Calculated properties

| crystal | symmetry | measured | functional | volume per atom [Å3/atom] |
|---|---|---|---|---|
| LaAg | Pm-3m | volume = 26.58 Å³/atom (diffraction) | LDA | 25 |
| elpasolite Cs2NaScF6 | - | - | r2SCAN+rVV10 | 17 |
| AgGaSeS | Cc | - | r2SCANh | 23 |
| LaAl11 | #141 | - | r2SCAN | 18 |
| Ba2Si5N8 | #31 | - | r2SCAN | 13 |
| Be2GeSiN4 | #82 | - | r2SCAN+rVV10 | 9 |
| PtSbTe | #198 | - | PBEsol | 23 |
| SrMg7Zn56O64 | Cm | - | r2SCAN | 12 |
| Fe2NiPt4Cu | #99 | - | r2SCAN | 14 |
| CuCrO4 | Cmcm | - | r2SCAN+U | 12 |
| Ag16Be7CrGe8S32 | #82 | - | r2SCANh | 20 |
| Zn15Be16SnSe32 | #82 | - | B3LYP | 21 |